PBE+D3(BJ) run on PbZrSe4 (P-3m1) finished: N(E) within ~0.4 eV of E_F = 0.408 states/eV per atom
DFT (r2SCAN) run on Al3Co (P4/mmm) finished: formation enthalpy = -0.24 eV/atom [observed: Al3Co (phase not stated): formation enthalpy -36.4 kcal/mol, or -0.395 eV/atom (298 K)]
DFT (r2SCAN) run on TiFe2BaO6 (R3), +2% uniaxial strain along [0001] finished: magnetic moment per atom = 0.00 μB/atom
RPBE run on In2NSb (P-4m2) finished: calculated energy gap = 0.00 eV
revPBE run on Hf3P2S3 (P-62m) finished: cell volume per atom = 19.8 A^3/atom
DFT (LDA) run on AlN (P63/mmc) finished: cell volume per atom = 8.2 A^3/atom [observed: AlN (P63mc): volume 10.43 Å³/atom (diffraction)]
DFT-PBEsol run on CsCl-type AgGd finished: magnetic moment per atom = 3.59 μB/atom
DFT-PBE run on ZrGeO4 (P-4m2) finished: calculated E_g^dir = 0.992 eV
SevenNet-l3i5+D3(BJ) (machine-learned potential) run on Sr2Na2CS (P-6), +3% uniaxial strain along [0001], other dimensions held finished: ΔE vs. the undeformed cell = 3.997 meV per atom, axial stress under uniaxial loading (tensile positive) = 1.953 GPa
PET-MAD-S 1.6 (machine-learned potential) run on Ga3AlN4 (Cm) finished: cell volume per atom = 11.1 A^3/atom
rev-vdW-DF2 run on AlCuPd2 (P-6m2), at 4 GPa finished: N(E) within ~0.2 eV of E_F = 0.499 states/eV per atom
DFT (r2SCAN) run on TiO2-II (Pbcn), -0.8% uniaxial strain along [001] finished: calculated E_g^dir = 3.035 eV [observed: unstrained TiO2 (anatase, I41/amd): smallest direct gap 3.5 eV]